Calculated properties

According to r2SCAN, Hf₄CN₃ (No. 65) has a volume of 11.8 Å³ per atom. At the r2SCAN level, LiTl2Bi (Fm-3m) shows a volume of 28.9 Å³ per atom. According to r2SCAN+U, Li₂UF₆ (No. 150) has a volume of 11.0 Å³ per atom. According to r2SCAN, Hf2TcOs (Fm-3m) has a volume of 17.1 Å³ per atom. According to r2SCAN, vanadium pentoxide (No. 75) (spin-unpolarized) has a volume of 12.8 Å³ per atom. When V2O5 (Pmmn) is measured, the volume is 12.80 Å³/atom (292 K, diffraction). According to PBEsol, Ag4TeSe3S4 (P1) has a volume of 22.6 Å³ per atom. According to r2SCAN, MgPtIn (No. 216) has a volume of 21.0 Å³ per atom. According to r2SCAN+rVV10, BeICl (C2/c) has a volume of 29.1 Å³ per atom. According to r2SCAN, HgGaF₄ (No. 2) has a volume of 15.3 Å³ per atom. At the r2SCAN+rVV10 level, Rb₂Li₂TiTe₄ (No. 132) shows a volume of 33.8 Å³ per atom. According to r2SCAN, TlF (Pmmn) has a volume of 21.3 Å³ per atom. In the lab, TlF (Pma2) shows a volume of 20.52 Å³/atom (diffraction). According to HSE06, Cs₂Cd(SeO₃)₂ (No. 166) has a volume of 19.1 Å³ per atom. Measurements on it find a volume of 18.52 Å³/atom (298 K, diffraction). At the r2SCAN level, Ho₇In (No. 225) shows a volume of 29.9 Å³ per atom. According to r2SCAN+rVV10, SnCl₃ (No. 148) has a volume of 26.7 Å³ per atom. According to r2SCAN, CaPdSi (P213) has a volume of 21.3 Å³ per atom. According to r2SCAN, ThNi2P2 (Pnma) has a volume of 15.8 Å³ per atom. At the HSE06 level, NaBi3O4I2 (Amm2) shows a volume of 21.5 Å³ per atom. According to r2SCAN, Cr2S3 (R-3c) has a volume of 17.1 Å³ per atom. According to r2SCAN, NiPdSb₂ (No. 164) has a volume of 18.9 Å³ per atom. At the r2SCAN level, CsB(OH)₄·2H₂O (No. 114) shows a volume of 9.8 Å³ per atom. At the r2SCAN level, KNaAl₂Te₄ (No. 97) shows a volume of 31.2 Å³ per atom. According to r2SCAN+rVV10, Cd2ZnTe3 (Imm2) has a volume of 32.3 Å³ per atom. According to HSE06, Cs₂CaTa₂O₇ (No. 166) has a volume of 23.1 Å³ per atom. According to rev-vdW-DF2, InOCl2 (C2/m) has a volume of 27.8 Å³ per atom.